Simulation summary

In experiments on Li3Sb (P63/mmc), the band gap is 1.0 eV (α, Na3As type, thermal gap, approximate). hexagonal trilithium antimonide [P6$_3$/mmc, #194] was studied in B3PW91, where its calculated E$_g$ equals 1.5 eV. Experiment gives unstrained LaAlO3 (R-3c) a band gap of 5.6 eV (single crystal, optical measurement). rhombohedral perovskite lanthanum aluminium oxide (biaxially strained by +2% in the (0001) plane) was studied in r2SCAN0, where its calculated E$_g$ equals 6.7 eV. In experiments on unstrained Bi2S3 (orthorhombic, Pnma), the band gap is 1.3 eV. Within PBE+D3(BJ), bismuthinite (Bi2S3) [Pnma] (+2.4% biaxial strain in the (001) plane) is found to have a calculated E$_g$ of 1.3 eV. Measurements on Mg0.5Zn0.5O (alloy) find a band gap of 4.5 eV (film, metastable solid solution). Within HSE06@PBE, MgZnO2 [Pmma] (+1% biaxial strain in the (100) plane) is found to have a calculated E$_g$ of 3.2 eV. C$_2$GeRe$_4$SiY$_2$ [Amm2, #38] was studied in PBE, where its calculated E$_g$ equals 0.0 eV. CdGeMnO$_4$ [Imma, #74] (biaxially strained by +2.4% in the (001) plane) was studied in PBEsol, where its calculated E$_g$ equals 0.3 eV. Within PBEsol, AgAlCu [P3m1, #156] (-1.2% axial strain in the [0001] direction) is found to have a calculated E$_g$ of 0.0 eV. AlLaO$_6$ScY [R3, #146] was studied in PBE, where its calculated E$_g$ equals 4.1 eV.